When tetragonal KBaTa₂O₆ [P4/mmm] is calculated with r2SCAN, the atomic volume is 13 Å3/atom.

When monoclinic FeAsO4 [P21/c] is calculated with r2SCAN+U, the largest site-resolved magnetic moment is 3.90 Bohr magnetons, the μ_0M is 0.00 T and the energy of the lowest non-ferromagnetic order relative to the ferromagnetic state is -34 meV per magnetic atom. In experiments on it, the ordered moment is 4.01 μB (for Fe, 4.2 K, time-of-flight neutron powder diffraction).